At the DFT-HSE06 level, a cesium-for-rubidium substitution in RbBrF2 (space group R-3m, No. 166) (25% Cs substitution) shows a calculated widest gap near the Fermi level of 4.699 eV and a calculated gap between filled and empty levels of 4.699 eV.

At the DD-r2SCANH level, B substituting for Si in Sr2ZnSi2O7 (space group P-421m) (1 in 8) (remark: doubtful) shows a calculated widest gap near the Fermi level of 4.846 eV.

At the HSE06+D3(BJ) level, a nitrogen-for-sulfur substitution (site 1 of 3) in Sc2Sb2S3Se3 (space group R3m, No. 160) (on 1 of 12 sublattice sites) shows a calculated widest gap near the Fermi level of 1.212 eV and a calculated gap between filled and empty levels of 0.000 eV.

According to DFT-r2SCAN, a neutral chlorine vacancy defect (site 2 of 2) in Fr2AsCl5 (space group I4mm, No. 107) (32-atom simulation cell) has a calculated widest gap near the Fermi level of 1.508 eV and a calculated gap between filled and empty levels of 1.434 eV.

At the HSE06+D3(BJ) level, As substituting for Te (3-fold site) in rhombohedral Bi2Te3 (space group R-3m) (1 in 21) shows a calculated widest gap near the Fermi level of 0.573 eV and a calculated gap between filled and empty levels of 0.000 eV. In the lab, undoped Bi2Te3 (tetradymite-type, R-3m) shows a band gap of 0.13 eV (300 K).

According to DFT-HSE06, Sn5Pt5Nb4 (space group P1, No. 1) has a calculated widest gap near the Fermi level of 1.298 eV and a calculated gap between filled and empty levels of 1.298 eV.

At the SCAN+rVV10 level, a neutral O vacancy (3-fold site) in BaO8Cl2 (space group Fddd) (44-atom cell) shows a calculated widest gap near the Fermi level of 5.985 eV and a calculated gap between filled and empty levels of 5.985 eV.

At the MS-PBEl level, Ca substituting for Ba in Ba2Nb2O7 (space group C2/m) (1 in 6) shows a calculated widest gap near the Fermi level of 4.386 eV and a calculated gap between filled and empty levels of 4.386 eV.

According to HSEsol, an aluminum-for-vanadium substitution in V2MgP2O10 (space group C2/m, No. 12) (on 1 of 6 sublattice sites) (remark: doubtful) has a calculated widest gap near the Fermi level of 2.231 eV.

According to DFT-HSE06, Sn3CdO4 (space group P21/m, No. 11) has a calculated widest gap near the Fermi level of 0.506 eV and a calculated gap between filled and empty levels of 0.506 eV.

According to r2SCAN+D4, a selenium-for-sulfur substitution in TlRbS (space group P3m1, No. 156) (on 1 of 9 sublattice sites) has a calculated widest gap near the Fermi level of 1.868 eV and a calculated gap between filled and empty levels of 1.868 eV.

According to DFT-HSE06, Ga4Al4N7P (space group Cm) has a calculated widest gap near the Fermi level of 0.903 eV and a calculated gap between filled and empty levels of 0.903 eV.

According to MS-PBEl, a neutral magnesium vacancy defect (site 2 of 2) in Zn2MgO3 (space group Amm2, No. 38) (24-atom simulation cell) has a calculated widest gap near the Fermi level of 1.359 eV and a calculated gap between filled and empty levels of 0.000 eV. When Zn2MgO3 (alloy, P63mc) is measured, the band gap is 3.99 eV (film, optical transmission).

At the EV93 level, a niobium-for-vanadium substitution (site 2 of 8) in CoIrV2Ge2 (space group Pm, No. 6) (on 1 of 16 sublattice sites) shows a calculated widest gap near the Fermi level of 0.433 eV and a calculated gap between filled and empty levels of 0.433 eV.

According to DFT-HSE06, a rhenium-for-copper substitution in Cu2BaO2 (space group I41/amd, No. 141) (12.5% Re substitution) has a calculated widest gap near the Fermi level of 1.210 eV and a calculated gap between filled and empty levels of 1.210 eV.

According to DFT-HSE06, Ta2VO6 (space group P-31m) has a calculated widest gap near the Fermi level of 1.923 eV, a calculated gap between filled and empty levels of 1.923 eV and a largest spin moment on one atom of 2.649 μB.

At the EV93 level, As substituting for Si in wadsleyite (Mg2SiO4) (space group Imma) (1 in 4) shows a calculated widest gap near the Fermi level of 2.498 eV and a calculated gap between filled and empty levels of 0.549 eV. Measurements on undoped Mg2SiO4 (forsterite, Pnma) find a band gap of 8.7 eV (300 K, normal-incidence specular reflectance).

At the DFT-PBEsol level, a cadmium-for-indium substitution in InSc2YN4 (space group Cmmm, No. 65) (on 1 of 6 sublattice sites) shows a calculated widest gap near the Fermi level of 0.357 eV and a calculated gap between filled and empty levels of 0.000 eV.

According to DFT-r2SCAN, a titanium-for-platinum substitution in a sheet of platinum ditelluride (PtTe2) (on 1 of 12 sublattice sites) has a calculated widest gap near the Fermi level of 0.554 eV and a calculated gap between filled and empty levels of 0.554 eV.

At the HSE12s level, a nanosheet of SnZrS4 shows a calculated widest gap near the Fermi level of 2.272 eV and a calculated gap between filled and empty levels of 2.272 eV.

At the DFT-r2SCAN level, a sulfur-for-oxygen substitution (site 1 of 2) in LuLa3O6 (space group R-3, No. 148) (on 1 of 24 sublattice sites) shows a calculated widest gap near the Fermi level of 3.937 eV and a calculated gap between filled and empty levels of 3.937 eV.

At the DD-r2SCANH level, a nitrogen-for-oxygen substitution in RaB2SnO6 (space group R-3, No. 148) (on 1 of 18 sublattice sites) shows a calculated widest gap near the Fermi level of 5.482 eV, a calculated gap between filled and empty levels of 5.482 eV, a net spin moment of the cell of 1 μB and a largest spin moment on one atom of 0.532 μB.

According to HSE12s, a vanadium-for-cadmium substitution in cadmium carbodiimide (CdCN2) (space group R-3m, No. 166) (25% V substitution) has a calculated widest gap near the Fermi level of 2.569 eV, a calculated gap between filled and empty levels of 2.569 eV, a net spin moment of the cell of 3 μB and a largest spin moment on one atom of 2.680 μB.

According to r2SCAN+rVV10, a germanium-for-silicon substitution in In2ZnSiO6 (space group R-3, No. 148) (on 1 of 4 sublattice sites) has a calculated widest gap near the Fermi level of 2.212 eV and a calculated gap between filled and empty levels of 2.212 eV.